Computed values

Compound; Symmetry; Case; Method; Remark; Result; observed
rock-salt NaCl; Fm-3m; at 2 GPa; PET-OMat-S (machine-learned potential); doubtful; "lattice thermal conductivity at 300 K, averaged over x, y and z 6.498 W/(m·K); isotropic average of the lattice thermal conductivity tensor at 300 K in the absence of isotopic disorder 6.609 W/(m·K)"; NaCl (Fm-3m) at ambient pressure: thermal conductivity = 7 W/(m K) (255 K)
hcp Re; P63/mmc, #194; -; PET-OMAD-S (machine-learned potential); -; V/N 15 A^3/atom; volume = 14.71 Å³/atom (diffraction)
tetragonal SiS2; I-42d; -4.5% biaxial strain in the (001) plane; DFT-PBEsol; -; "lattice parameter a 5.252 Å; c-axis lattice parameter 9.050 Å; density ρ 2.454 g/cc; average nearest-neighbor distance 2.139 Å; shortest Si–neighbor distance in the first coordination shell 2.139 Å; largest Si–ligand distance in the first coordination shell 2.139 Å"; "unstrained SiS2 (I-42d): a = 5.42, c = 8.718 Å (diffraction); unstrained SiS2 (Ibam): density = 2020 kg/m³ (298 K)"
rock-salt SrSe; Fm-3m; -2.4% uniaxial strain along [110], other dimensions held; DFT-PBE; -; orientationally averaged effective hole mass (harmonic average) 0.414 m_e; -
zinc-blende BeSe; F-43m; -; DFT-PBEsol; -; "lattice thermal conductivity at 300 K, averaged over x, y and z 111.0 W/(m·K); isotropic average of the lattice thermal conductivity tensor at 300 K in the absence of isotopic disorder 268.3 W/(m·K)"; -
hexagonal LiO; P63/mmc; at 3 GPa; GW (G0W0@PBE); -; calculated band gap 5.4 eV; LiO (P63/mmc) at ambient pressure: optical gap = 3.0 eV (powder, 295 K, UV/Vis diffuse reflectance)
α-MoB2; P6/mmm; -; DFT (LDA); -; V/N 8 A^3/atom; volume = 8.27 Å³/atom (diffraction)
HfC2; P6/mmm, #191; -; PW91; -; enthalpy of formation 0.8 eV per atom; -